Computed values

Ag₃CuS₂ (I4₁/amd), at the r²SCAN equilibrium geometry by HISS -> calculated bandgap 1.38 eV; vs expt.: band gap 1.05 eV (room-temperature tetragonal, powder, 300 K, diffuse reflectance)
antifluorite Na₂S (Fm3̄m) by optB88-vdW -> bulk modulus B0 30 GPa; vs expt.: bulk modulus 49.4 GPa (antifluorite, isothermal, literature value used as model input)
LaRu₄Sb₁₂ (Im3̄) by r²SCAN+rVV10, corrected for spin-orbit coupling -> heat of formation -0.42 eV atom⁻¹
Tl₂TeBr₆ (P4/mnc), at the r2SCAN+rVV10 geometry by HLE17 -> calculated minimum direct band gap 2.48 eV; vs expt.: optical gap 2.06 eV (optical)
trippkeite (CuAs₂O₄) by MS2, Reuss's bound, as under hydrostatic pressure -> bulk modulus B0 22 GPa
rock-salt RbCl (Fm-3m) by HSE -> mean atomic volume 36.9 Å³/atom; vs expt.: volume 35.63 Å³/atom (diffraction)
hexagonal NbB₂ by r²SCAN+D3 -> mean atomic volume 9.1 Å³/atom
KEuGeS₄ (P2₁) by r²SCANh (remark: without LO-TO splitting) -> top zone-centre optical mode 417 cm⁻¹
CsLu₇S₁₁ (Cmce) by r²SCAN0 -> calculated bandgap 3.84 eV
NaCl-type SnTe by r²SCAN -> mean atomic volume 32.3 Å³/atom; vs expt.: volume 31.45 Å³/atom (diffraction)
hcp Gd (P63/mmc) by PBE0 -> a-axis lattice constant 3.676 Å, length of lattice vector c 5.960 Å; vs expt.: a = 3.636, c = 5.782 Å (α, hcp, 298 K)
orthorhombic ZnSb (Pbca) by vdW-DF2 -> C33 37.7 GPa, C44 19.1 GPa, C66 19.1 GPa
monazite NdPO₄ by revPBE -> static dielectric constant 13.0; vs expt.: static permittivity 10.3 (ceramic, microwave frequency)
vacancy-ordered double perovskite Cs2TeBr6 (Fm-3m) by GGA-PBEsol -> heat of formation -1.10 eV atom⁻¹
zinc-blende BP by DFT-LDA -> orientation-averaged shear modulus G 169 GPa, isotropic modulus of elasticity E 383 GPa, Poisson coefficient ν in the isotropic approximation 0.136, C11 358 GPa, C12 84.5 GPa, C13 84.5 GPa; vs expt.: shear modulus 136 GPa, Young's modulus 362 GPa (polycrystal, nanoindentation), Poisson's ratio 0.19, C11 354 GPa (single crystal, picosecond interferometry at room temperature), C12 100 GPa (zincblende, 298 K, Brillouin scattering)
spinel LiTi₂O₄ by RPBE (remark: without LO-TO splitting) -> top zone-centre optical mode 606 cm⁻¹; vs expt.: LiTi2O4 (Fd-3m): highest zone-centre phonon 625.4 cm⁻¹ (film, 294 K, polarised Raman scattering)
W₁₀O₂₉ (P2/m) by PBE+D3 (remark: D3 may have made this false) -> mean atomic volume 14.2 Å³/atom; vs expt.: volume 13.67 Å³/atom (diffraction)
B11 TiAu (P4/nmm) by r²SCAN+rVV10 -> a-axis lattice constant 3.313 Å, length of lattice vector c 6.060 Å; vs expt.: a = 3.335, c = 6.028 Å
AlSb by r²SCAN -> mean atomic volume 29.4 Å³/atom; vs expt.: volume 28.86 Å³/atom (diffraction)
Nb₃Br₈ (R3̄m) by DFT-LDA -> mean atomic volume 24.0 Å³/atom; vs expt.: volume 25.64 Å³/atom (diffraction)
Rb₂CO₃ (P2₁/c) by r²SCANh -> mean atomic volume 17.9 Å³/atom; vs expt.: volume 17.97 Å³/atom (diffraction)
SrGa2S4 (Fddd) by RPBE -> a-axis lattice constant 12.514 Å, lattice parameter b 21.066 Å, length of lattice vector c 21.716 Å; vs expt.: a = 12.222, b = 20.501, c = 20.843 Å (orthorhombic layered, single crystal, 293 K, Fddd setting, single-crystal XRD, on the paper's own axes)
orthorhombic SiP (Cmc21) by r²SCAN-L -> mean atomic volume 21.6 Å³/atom; vs expt.: volume 20.64 Å³/atom (293 K, diffraction)
LuCo3B2 (P6/mmm) by r²SCAN+rVV10 -> E_coh 5.82 eV atom⁻¹
CsGdZnTe₃ (Cmcm) by HSE -> a-axis lattice constant 4.470 Å, lattice parameter b 17.160 Å, length of lattice vector c 11.837 Å; vs expt.: a = 4.416, b = 16.715, c = 11.699 Å (153 K, X-ray diffraction, on the paper's own axes)
monoclinic HfO₂ by r²SCAN+D4 -> heat of formation -3.85 eV atom⁻¹; vs expt.: formation enthalpy -1145 kJ/mol (298 K, Barin thermochemical tables)
Sr2Nb2O7 (Cmc21) by RPBE -> clamped-ion dielectric permittivity ε(∞) 4.44
Cs₂HgCl₄ (Pnma) by rev-vdW-DF2 -> heat of formation -1.58 eV atom⁻¹
CsErZnSe₃ (Cmcm), at the r2SCAN+rVV10 geometry by r²SCANh (remark: 4f levels left out) -> calculated minimum direct band gap 3.24 eV; vs expt.: optical gap 2.56 eV (for the face normal to the 10.9 Å axis, at an unstated temperature, by optical absorption, on a single crystal)
delafossite CuGaO₂ by HSEsol -> heat of formation -1.50 eV atom⁻¹
LaNiC₂ (Amm2) by r²SCAN -> longitudinal elastic wave velocity 6.16 km s⁻¹, vT 3.53 km s⁻¹, T_Debye 483 K; vs expt.: Debye temperature 450 K (orthorhombic Amm2, ceramic, calorimetric, specific heat)
LuAu₂ (I4/mmm) by r²SCAN+rVV10 -> a-axis lattice constant 3.627 Å, length of lattice vector c 8.872 Å; vs expt.: a = 3.623, c = 8.875 Å (MoSi2 type)